Calculated properties

r2SCAN+rVV10 predicts that Cr2Mo2Te5 (space group P-1) (remark: the magnetic order is undecided) has a magnetic moment of 0.75 μB/atom.

r2SCAN+U predicts that Gd2Mn2O7 (space group Fd-3m, cubic) has a calculated band gap of 1.37 eV.

Measurements on TlGaSe2 (C2/c) find a band gap of 1.95 eV (monoclinic, indirect). DD-r2SCANH with spin-orbit coupling gives monoclinic thallium gallium diselenide (space group C2/c, monoclinic) a calculated band gap of 1.91 eV.

DFT-r2SCAN gives LiLa2Mg2Ge3 (space group C2/m, monoclinic) (NM calculation) a calculated band gap of 0.00 eV.

DFT-r2SCAN gives MgIn2SiN4 (space group P42/nnm) a calculated least direct gap of 1.08 eV.

DFT-r2SCAN predicts that Mn5Ni5Ga2 (space group Amm2, orthorhombic) has a volume of 12.9 Å³/atom.

r2SCAN+U predicts that LiV8O12 (space group Cc, monoclinic) has a calculated band gap of 0.64 eV.

r2SCAN+rVV10 gives ZrWO5 (space group P-1) a formation energy of -2.84 eV/atom.

In experiments on Ta2O5 (phase not stated), the density is 8.2 g/cm³ (printed as specific gravity) and the cohesive energy is 7.16 eV per atom (atomization enthalpy at 298 K, from measured heats, thermochemical cycle). r2SCAN+rVV10 gives tantalum pentoxide (Ta2O5) (space group P-3c1, trigonal) a density of 8.29 g/cm³ and a cohesive energy of 7.43 eV/atom.

DFT-r2SCAN gives Ti9Co8Sn3C6 (space group P4/mmm, tetragonal) a density of 7.07 g/cm³, an energy above competing phases of 38 meV/atom, a cohesive energy of 5.80 eV/atom and a states at Fermi level of 0.22 per eV per atom.

Experimentally, BaSO4 (Pnma) has a formation enthalpy of -1473.2 kJ/mol (barite, 298 K). DFT-r2SCAN predicts that barite (barium sulfate) has a formation energy of -2.45 eV/atom.

r2SCAN+rVV10 gives a GaSn3Sb(401) slab (space group C2/m, monoclinic) a surface energy of 0.74 J/m2.

DFT-HSE06 predicts that Ag2Cu(SO4)F2 (space group Cm) has a calculated band gap of 3.48 eV.

the learned potential PET-MAD, at its own relaxed structure and not DFT's predicts that ZnPtS2 (space group P2, monoclinic) has a volume in a learned potential, at its own relaxed structure of 19.54 Å³ per atom, a formation energy in a learned potential, at its own relaxed structures of -0.623 eV per atom and an energy above rivals in a learned potential, at its own relaxed structures of 145 meV per atom.

DFT-r2SCAN predicts that CrFeB8 (space group P21/c, monoclinic) has a bulk modulus of 270 GPa.

DFT-r2SCAN predicts that WGa9 (space group Cm, monoclinic) has a calculated band gap of 0.00 eV.

DFT-r2SCAN gives Y5Sb3O14 (space group P1) (no spin) a volume of 13.6 Å³/atom.

DFT-r2SCAN predicts that B2AsP (space group I-42d, tetragonal) has a volume of 12.6 Å³/atom.

DFT-r2SCAN gives AgInI2 (space group I4/mcm, tetragonal) a formation energy of -0.41 eV/atom.

DFT-r2SCAN predicts that MgCdSi (space group P4/nmm, tetragonal) has a magnetic moment of 0.00 μB/atom.

Experimentally, LiBH4 (Pnma) has a bulk modulus of 14.5 GPa. DFT-r2SCAN gives LiBH4 (space group Pnma) a bulk modulus of 15 GPa.

DFT-PBEsol predicts that tungsten dinitride (WN2) (space group P-6m2, hexagonal) has a shear modulus of 240 GPa and a Young's modulus of 595 GPa.

r2SCAN+rVV10 gives InMoO3 (space group C2/m, monoclinic) a volume of 15.8 Å³/atom.

r2SCAN+rVV10 predicts that HfRuTaO7 (space group Cc, monoclinic) has a largest atomic moment of 1.14 μB, a magnetisation of 0.00 T and a lead of parallel spins over the best other order of -254.3 meV per magnetic atom.